DFT results

When α-Si3N4 is calculated with G0W0+BSE, the refractive index at 589 nm including excitonic effects is 2.064. Measurements on it find a refractive index of 2.1 (α, single crystal).
We ran rev-vdW-DF2 on ordered In0.25Al0.75As0.25P0.75 (Amm2, No. 38) (remark: without LO-TO splitting) and found that its maximum zone-center phonon frequency (no LO-TO splitting) is 409 cm^-1.
We ran DFT (r2SCAN) on NbO (Pm-3m, No. 221) (P = 10 GPa) and found that its electron-phonon resistivity at 300 K is 16 μΩ·cm. In experiments on NbO (Pm-3m) at ambient pressure, the resistivity is 21 μΩ cm (295 K).
When wurtzite BeSe (P63mc) is calculated with DFT (r2SCAN), the lowest q = 0 optical phonon frequency ν_opt (minus sign if imaginary) is 101.2 cm^-1, the lattice thermal conductivity (κ_xx + κ_yy + κ_zz)/3 at room temperature is 83.24 W/(m K), the phonon thermal conductivity perpendicular to the c-axis at room temperature is 83.70 W/(m K), the c-axis κ_lat at room temperature is 82.32 W/(m K) and the isotopically pure lattice thermal conductivity κ_pure at room temperature, averaged over x, y and z is 193.1 W/(m K).
When Al3Ni2 (Immm, No. 71) (-2% equibiaxial strain in (100)) is calculated with r2SCAN+rVV10, the N(E) within ~0.2 eV of E_F is 0.404 states/eV per atom, the E_strained − E_unstrained is 8.677 meV/atom and the mean biaxial stress (tension positive) is -5.523 GPa.
We ran PET-OMAD-S (machine-learned potential) on Ti6PdIn (Pm-3, No. 200) and found that its Hill-averaged shear modulus G_H is 52.78 GPa, its aggregate Young's modulus Y (VRH) is 138.3 GPa, its elastic modulus C11 is 204.5 GPa, its elastic modulus C12 is 79.90 GPa, its elastic modulus C44 is 47.25 GPa and its Poisson's ratio (Voigt–Reuss–Hill average) is 0.310.
We ran DFT-PBEsol on CaMgPd2Ge2 (P-3m1, No. 164) and found that its lowest q = 0 optical phonon frequency ν_opt (minus sign if imaginary) is 56.31 cm^-1, its phonon-induced electrical resistivity parallel to the basal plane at room temperature is 18.40 μΩ·cm, its c-axis electron-phonon resistivity at room temperature is 76.19 μΩ·cm, its total EPC strength λ is 0.751 and its conduction-electron mean free path at room temperature is 5.676 nm.
When ErMn2Si2 (I4/mmm) is calculated with MACE-MPA-0 (machine-learned potential) (remark: without LO-TO splitting), the maximum zone-center phonon frequency (no LO-TO splitting) is 356 cm^-1.
When ZnPbSn2P3Sb (P1) is calculated with DFT (r2SCAN), the average volume per atom is 27 Å3/atom.
When AgCu (R-3m) is calculated with DFT-PBEsol, the lowest q = 0 optical phonon frequency ν_opt (minus sign if imaginary) is 101.3 cm^-1, the phonon-induced electrical resistivity parallel to the basal plane at room temperature is 2.407 μΩ·cm, the c-axis electron-phonon resistivity at room temperature is 2.721 μΩ·cm, the total EPC strength λ is 0.177 and the conduction-electron mean free path at room temperature is 31.76 nm.
We ran r2SCAN+D3(BJ) on ordered Ge0.5Si0.5C (P-6m2, No. 187) (+0.5% strain applied along the [1-100] axis) and found that its theoretical E_g is 1.8 eV.
When orthorhombic AgCNS ((001) biaxial strain, ε_∥ = -3%, ε_⊥ = 0) is calculated with hybrid DFT (HSE06), the theoretical E_g is 3.5 eV. As measured, AgCNS (C2/c) has a band gap of 3.4 eV (powder, nanostructure, diffuse reflectance).